DFT results

lutetium nickel borocarbide in #139, +1.5% [001] uniaxial strain, lateral dimensions fixed by HSE06 => calculated bandgap 0.0 eV [experimental value: unstrained LuNi2B2C (I4/mmm): band gap = 0 eV (a metal, no gap)]
ordered Zn0.25Cd0.75Se0.25S0.5Te0.25 in #8 by SOGGA (remark: doubtful: it includes the strain energy of another functional's geometry) => E_f -0.5 eV atom⁻¹
S3Te4Zn7 in #44, +3% shear deformation between [001] and [100] by r2SCAN => strain energy E_s 2.620 meV per atom, τ 1.144 GPa
As2LiTi6 in #189 by r2SCAN => cell volume per atom 16 Å³ per atom
IrNiCu4 in P4/mmm by r2SCAN => DOS near E_F (about ±0.2 eV) 0.751 states/eV per atom, directionally averaged bare plasma frequency 5.829 eV, Drude plasma frequency for light polarized in the basal plane 6.554 eV, free-carrier plasma energy in the c direction 4.002 eV, ρ × λ (directional average) 7.595 10⁻¹⁶ Ω m², ab-plane ρ × λ 5.938 10⁻¹⁶ Ω m²
B11 AgTi in #129, +3.6% shear deformation between [100] and [001] by MACE-MPA-0 (machine-learned potential) (remark: without LO-TO splitting) => maximum zone-center phonon frequency (no LO-TO splitting) 283 cm^-1
scheelite-type gadolinium vanadate by HSEsol => min. optical phonon freq. at Γ (imag. as negative) 116.7 cm^-1
PdV2 in #129, under an applied pressure of 2 GPa by HSE12s => min. optical phonon freq. at Γ (imag. as negative) -26.58 cm^-1
BaSrIn2N2 in Imma by r2SCAN => cell volume per atom 22 Å³ per atom
AuCaPt2Y2 in #107 by PBEsol => DOS near E_F (about ±0.4 eV) 0.549 states/eV per atom, Hill shear modulus 35.94 GPa, isotropic Young's modulus in the Voigt–Reuss–Hill (VRH) scheme 94.93 GPa, max. Γ phonon freq. (computed cell) 208.7 cm^-1, enthalpy of mixing ΔH_mix from the P4/mmm end members CaY2Au3 and CaY2Pt3 4.967 meV per atom, Hill-averaged Poisson ratio 0.321
3R-niobium diselenide, uniaxial strain ε = -0.5% along [11-20] by optB88-vdW (remark: without LO-TO splitting) => maximum zone-center phonon frequency (no LO-TO splitting) 272 cm^-1
Mo5W2Zr in #139, in the TaW2Mo5 lattice by LDA => DOS near E_F (about ±0.2 eV) 0.539 states/eV per atom
ZnGaPS in R3m by PBEsol (remark: doubtful) => κ_L along the c axis at 300 K 36.46 W/(m·K)
corundum V2O3 in R-3c by optB88-vdW => total magnetic moment per atom 0.4 Bohr magnetons per atom
Pb2Se3Sn in #44 by r2SCAN => cell volume per atom 29 Å³ per atom
Ir4NbPt in #216 by r2SCAN => volumetric mass density 18.61 g cm⁻³, mean distance to the closest neighbouring atom 2.697 angstrom, cell parameter a 7.225 angstrom, average nearest-neighbor distance at the 6-coordinate Ir site 2.554 angstrom
CN2O2Y2 in #194 by PBEsol => min. optical phonon freq. at Γ (imag. as negative) 17.57 cm^-1, average κ_L at 300 K 8.247 W/(m·K), 300 K lattice thermal conductivity (LTC) transverse to the c axis 10.11 W/(m·K), average lattice thermal conductivity of the isotopically pure crystal at 300 K 8.249 W/(m·K)
ordered Ga0.25Al0.75N in #115, (001) plane strained biaxially by -3.6% by sX-LDA => calculated bandgap 4.0 eV [experimental value: Ga0.25Al0.75N (alloy, wurtzite, P63mc): band gap = 5.25 eV (film, 300 K, deep-UV photoluminescence)]
AgSi3Sr in #42 by HSE06 => DOS near E_F (about ±0.4 eV) 0.202 states/eV per atom
HfNb2Ru3N6 in P312 by PBEsol => E_f -0.5 eV atom⁻¹
ordered Ge0.2Si0.8C in #82 by LDA => calculated bandgap 1.4 eV
BaGa3Zn in #119 by HSE06 => cell volume per atom 22 Å³ per atom
lithium hafnium chloride in #162 by rVV10 => min. optical phonon freq. at Γ (imag. as negative) 81.18 cm^-1
Hg4SSe3 in Cm by Stillinger-Weber (force field) => incompressibility 55 GPa
BiIn2S4Sb in #10 by HISS (remark: doubtful: the gap is so narrow that the bands may be inverted) => reciprocal of the direction-averaged inverse hole effective mass 0.084 m₀
MgHg2Se2Te in Cmc21 by PBEsol0 => calculated direct gap E_g,dir 0.927 eV
wurtzite zinc oxide in #186, (10-10) plane strained biaxially by -0.8% by PBEsol on HSE06 bands+SOC => one-third of the trace of the electron mobility tensor at 300 K 338.9 cm²/Vs, average in-plane electron mobility at 300 K (strain plane) 322.5 cm²/Vs, electron drift mobility at 300 K, perpendicular to the strain plane 371.8 cm²/Vs [experimental value: unstrained ZnO (adamantine, P63mc): electron mobility = 200 cm²/(V s) (300 K, Hall mobility)]
IrNbPb in #216 by PET-OMAD-S (machine-learned potential) => Hill shear modulus 41.56 GPa, isotropic Young's modulus in the Voigt–Reuss–Hill (VRH) scheme 115.2 GPa, C11 224.1 GPa, C12 141.4 GPa, C44 41.69 GPa, Hill-averaged Poisson ratio 0.386
Cd2HgS2Te in Imm2, +1.5% biaxial strain in the (010) plane by r2SCAN => calculated direct gap E_g,dir 0.487 eV
B6Hf2Y in #191 by LDA (remark: doubtful: it includes the strain energy of another functional's geometry) => E_f -1.0 eV atom⁻¹
Br2ClF4ILi4 in #38 by r2SCAN => E_f -2.0 eV atom⁻¹
La4Se3Sn in #139 by HSE06 => C33 162.0 GPa, C44 22.32 GPa, Hill-averaged Poisson ratio 0.262, aggregate compressional wave velocity V_P 4.254 km/s, speed of sound (shear waves, polycrystal) 2.415 km/s, Θ_D (elastic) 257.0 K